r2SCAN run on wurtzite InN in P63mc, Mo substituting for In, 1 in 18 finished: lattice constant a = 3.548 Å, lattice constant c = 5.732 Å, mean distance from the doped site to its 4 nearest neighbours = 2.004 Å, change in volume per atom = -0.104 %
r2SCAN run on In4Ga2PAs5 in Pm, Ge substituting for Ga (site 1 of 2), 12.5% Ge (remark: doubtful: the k-mesh, or the interpolation on it, may be too coarse) finished: lattice constant a = 7.296 Å, lattice constant b = 4.204 Å, lattice constant c = 10.27 Å, mean distance from the doped site to its 4 nearest neighbours = 2.512 Å
r2SCAN+rVV10 run on NbOBrI₂ in C2/m, #12 finished: lattice constant a = 14.07 Å, lattice constant b = 3.847 Å, lattice constant c = 12.17 Å
PBEsol run on Ba7Al13 in P-3m1, Sr substituting for Ba (site 2 of 4), 1 in 14 finished: lattice constant a = 5.942 Å, lattice constant c = 16.95 Å, mean distance from the doped site to its 16 nearest neighbours = 3.500 Å, change in volume per atom = -0.565 %
r2SCAN run on YZnIn₂ in P4/mmm, #123, Sc dopant on an Y site, 1 in 8 finished: lattice constant a = 4.453 Å, lattice constant c = 4.464 Å, mean distance from the doped site to its 12 nearest neighbours = 3.096 Å, change in volume per atom = -1.185 %
r2SCAN run on CaCu₂Al in R3̄m, #166 finished: lattice constant a = 4.223 Å, lattice constant c = 14.96 Å, density = 4.186 g/cm³, mean distance to the nearest neighbour = 2.562 Å, shortest distance between two atoms = 2.465 Å
r2SCAN run on Cu₂HgSiS₃Te in Cm, #8 finished: lattice constant a = 8.029 Å, lattice constant b = 7.972 Å, lattice constant c = 6.559 Å
r2SCAN run on GaGeSb in P3̄m1, #164 finished: lattice constant a = 4.237 Å, lattice constant c = 10.42 Å
r2SCAN run on orthorhombic calcium titanate in Pnma, #62, Mg dopant on a Ca site, 1 in 8 finished: lattice constant a = 5.444 Å, lattice constant b = 7.603 Å, lattice constant c = 5.335 Å, mean distance from the doped site to its 8 nearest neighbours = 2.475 Å, change in volume per atom = -0.897 %
r2SCAN run on Ba₂Ag₄Sn₃Bi in P4̄m2, #115 finished: lattice constant a = 4.870 Å, lattice constant c = 11.61 Å
r2SCAN run on Ti2Ru3Ni2Al3 in C2/m finished: lattice constant a = 12.39 Å, lattice constant b = 4.244 Å, lattice constant c = 5.198 Å, density = 7.511 g/cm³, mean distance to the nearest neighbour = 2.535 Å, β of the conventional cell = 105.0 °
r2SCAN run on Ca₂Ni₄InSb₃ in C222, #21, Sr dopant on a Ca site, 1 in 6 finished: lattice constant a = 6.173 Å, lattice constant b = 6.179 Å, lattice constant c = 10.29 Å, mean distance from the doped site to its 16 nearest neighbours = 3.372 Å, change in volume per atom = 0.875 %
r2SCAN run on CdHgZn2S4 in Pm, Cu substituting for Cd, 1 in 4 finished: lattice constant a = 6.779 Å, lattice constant b = 3.959 Å, lattice constant c = 6.905 Å, mean distance from the doped site to its 4 nearest neighbours = 2.292 Å, change in volume per atom = -2.345 %
PBEsol run on TaNb₂Co₉ in R3̄m, #166 finished: lattice constant a = 5.092 Å, lattice constant c = 18.50 Å, density = 10.76 g/cm³, mean distance to the nearest neighbour = 2.459 Å, shortest distance between two atoms = 2.403 Å
r2SCAN run on gahnite (zinc aluminate), Cd dopant on a Zn site, 1 in 8 finished: lattice constant a = 8.117 Å, mean distance from the doped site to its 4 nearest neighbours = 2.080 Å, change in volume per atom = 1.430 %
r2SCAN run on InGaAl₂P₄ in P222₁, #17, Se dopant on a P site (next to 4 Al), 1 in 16 finished: lattice constant a = 5.620 Å, lattice constant b = 11.07 Å, lattice constant c = 5.607 Å, mean distance from the doped site to its 4 nearest neighbours = 2.539 Å, change in volume per atom = 0.586 %
r2SCAN run on Mg₆LaSc in P4/mmm, #123 finished: lattice constant a = 5.155 Å, lattice constant c = 7.388 Å
PBEsol run on Si₅C in P6̄m2, #187, O dopant on a C site, 16.7% O finished: lattice constant a = 3.575 Å, lattice constant c = 17.88 Å, mean distance from the doped site to its 4 nearest neighbours = 2.143 Å, change in volume per atom = -0.868 %
rVV10 run on TaNb₂MoS₈ in P1, #1, Sb dopant on a Nb site (site 2 of 2), 1 in 4 finished: lattice constant a = 3.377 Å, lattice constant b = 5.897 Å, lattice constant c = 12.72 Å, mean distance from the doped site to its 6 nearest neighbours = 2.635 Å, change in volume per atom = 2.923 %
r2SCAN run on HfPdSi in Pnma finished: lattice constant a = 6.572 Å, lattice constant b = 3.862 Å, lattice constant c = 7.558 Å, density = 10.84 g/cm³, mean distance to the nearest neighbour = 2.560 Å, shortest distance between two atoms = 2.476 Å [measured: a = 6.57, b = 3.874, c = 7.565 Å (diffraction, on the paper's own axes)]
r2SCAN run on Ti₃Pt in Pm3̄n, #223, Pd dopant on a Pt site, 1 in 8 finished: lattice constant a = 5.025 Å, mean distance from the doped site to its 12 nearest neighbours = 2.823 Å, change in volume per atom = 0.158 %
r2SCAN run on ordered Ga₀.₄Al₀.₆N in R3m, #160 finished: lattice constant a = 3.126 Å, lattice constant c = 38.29 Å
r2SCAN run on iridium diphosphide in P2₁/c, #14 finished: lattice constant a = 5.770 Å, lattice constant b = 5.806 Å, lattice constant c = 5.870 Å, β of the conventional cell = 111.3 ° [measured: a = 5.74, b = 5.79, c = 5.85 Å (powder, on the paper's own axes)]
r2SCAN run on Ca₂MnI₆, nanosheet finished: lattice constant a = 7.625 Å, height between the outermost atoms = 3.444 Å
PBEsol run on Zr₂Fe₃Si in P6₃/mmc, #194, Hf dopant on a Zr site, 8.33% Hf finished: lattice constant a = 4.920 Å, lattice constant c = 7.920 Å, mean distance from the doped site to its 16 nearest neighbours = 2.895 Å, change in volume per atom = -0.116 %
r2SCAN run on D019 WIr₃ in P6₃/mmc, #194, Y dopant on a W site, 1 in 6 finished: lattice constant a = 5.538 Å, lattice constant c = 4.436 Å, mean distance from the doped site to its 12 nearest neighbours = 2.818 Å, change in volume per atom = 1.994 %
r2SCAN run on Li2O in Fm-3m, P substituting for O, 1 in 16 finished: lattice constant a = 4.670 Å, mean distance from the doped site to its 8 nearest neighbours = 2.275 Å
PBEsol run on awaruite (Ni₃Fe), In dopant on a Ni site, 8.33% In finished: lattice constant a = 3.552 Å, mean distance from the doped site to its 12 nearest neighbours = 2.590 Å, change in volume per atom = 5.638 %
r2SCAN run on LiScRhSb in F-43m, Ni substituting for Rh, 1 in 8 finished: lattice constant a = 6.399 Å, mean distance from the doped site to its 8 nearest neighbours = 2.737 Å, change in volume per atom = -0.361 %
HSE06 run on double perovskite Sc₂MnNiO₆ (remark: not the ground state) finished: lattice constant a = 4.988 Å, lattice constant b = 5.323 Å, lattice constant c = 8.842 Å, density = 5.080 g/cm³, mean distance to the nearest neighbour = 1.932 Å, β of the conventional cell = 123.5 ° [measured: a = 4.999 Å (295 K, synchrotron powder XRD, on the paper's own axes)]
PBEsol run on CrPt2Al4 in C2/m, Si substituting for Al (11-fold site), 1 in 24 finished: lattice constant a = 7.337 Å, lattice constant b = 4.236 Å, lattice constant c = 7.211 Å, mean distance from the doped site to its 11 nearest neighbours = 2.757 Å, change in volume per atom = -0.400 %
r2SCAN run on Cs₂NaLiTe₂ in P4̄m2, #115, Ca dopant on a Na site, 1 in 4 finished: lattice constant a = 5.224 Å, lattice constant c = 8.450 Å, mean distance from the doped site to its 4 nearest neighbours = 3.031 Å, change in volume per atom = 0.152 %